First-principles data

## L12-ordered CoPt3, +0.75% axial strain in the [110] direction
PBEsol results
remark: doubtful
net spin moment: 0.71 μB per atom
expt.: unstrained Co0.25Pt0.75 (Pm-3m): saturation moment per atom = 0.7 μB

## Ca1 Mn2 O5 in Pmmn, keeping the CaV2O5 lattice
PBEsol results
net spin moment: 0.73 μB per atom

## Sc2CoSn in P4/mmm
HISS results
remark: doubtful
net spin moment: 0.26 μB per atom

## Mn1 Ni12 Pt3 in P4/mmm
r²SCAN results
net spin moment: 0.90 μB per atom

## NiCu in Pm-3m
LDA (VWN) results
net spin moment: 0.06 μB per atom

## Ba1 Fe1 O6 Pt1 in P-31c, ferromagnetic configuration
r2SCAN-L results
net spin moment: 0.24 μB per atom

## Zn3PrBi2 in P-3m1, on the lattice of Li3PrBi2
PBEsol+SOC results
net spin moment: 0.38 μB per atom

## Cr2Ru3Rh3Cd4 in Pmmm
r²SCAN results
remark: doubtful
net spin moment: 0.36 μB per atom